Simulation summary

At the DFT-HSE06 level, Li2PrIrH8 (space group P-3m1) (remark: 4f levels left out) shows a theoretical bandgap of 2.58 eV. At the DFT-r2SCAN level, Ti₃TaNi₂ (space group P4/mmm, No. 123) shows a compression modulus of 162 GPa. According to r²SCAN+rVV10, C₃H₇ClN₈ (space group P1̄, No. 2) has a valence-band hole effective mass at an angle of 14° to the reciprocal axis c* of 18 m₀ and a mh* (7° from a) of 46 m₀. At the DFT-r2SCAN level, NbRuGa (space group P-62m) shows a nearest-neighbour Ru–Ga distance of 2.58 angstrom and a nearest-neighbour Nb–Ru distance of 2.73 angstrom. According to r²SCAN + spin-orbit coupling, Fe₃NiN (space group Pm3̄m, No. 221) has a net spin magnetization of 1.92 T. Experimentally, it has a saturation moment per atom of 1.43 μB (powder). According to DFT-r2SCAN, Mg₂Cu₇Al₁₂ (space group P6̄, No. 174) has a volume-normalized absorption cross section of a small nanosphere in water (400–700 nm) of 7.6 μm²/μm³ and a volume-normalized absorption cross section of a small nanosphere in water (700–1350 nm) of 2.4 μm²/μm³. According to DFT-r2SCAN, ZrInGa2 (space group P4/mmm) has a density of states at the Fermi energy of 0.40 per eV per atom. At the DFT-r2SCAN level, Sr₃InGe₃ (space group C2/m, No. 12) shows a ΔEf of -0.63 eV per atom.